Simulation summary

Calculations on Ba3Zn2As2O2 [R-3m] with r2SCAN yield an E_form of -1.6 eV atom⁻¹.
Calculations on GaO [Cmc21, #36] with r2SCAN+rVV10 yield an E_form of -1.8 eV atom⁻¹.
With r2SCAN, we obtain for SrMg2In2N4 [Cm, #8] an E_form of -0.6 eV atom⁻¹.
With r2SCAN, we obtain for Re2RuB [Cmc21, #36] an E_form of -0.2 eV atom⁻¹.
Calculations on rock-salt ScS [Fm-3m, #225] with r2SCAN yield an E_form of -2.1 eV atom⁻¹. As measured, it has a formation enthalpy of -413 kJ/mol (powder, 298 K, mass-loss Knudsen effusion).
With r2SCAN+D4, we obtain for Li3BiSe2Br2 [P3m1] an E_form of -1.3 eV atom⁻¹.
Calculations on NaHfReH6 [F-43m, #216] with r2SCAN yield an E_form of -0.3 eV atom⁻¹.
Calculations on Zn2MoO4(TeO3) [P21, #4] with r2SCAN yield an E_form of -1.7 eV atom⁻¹.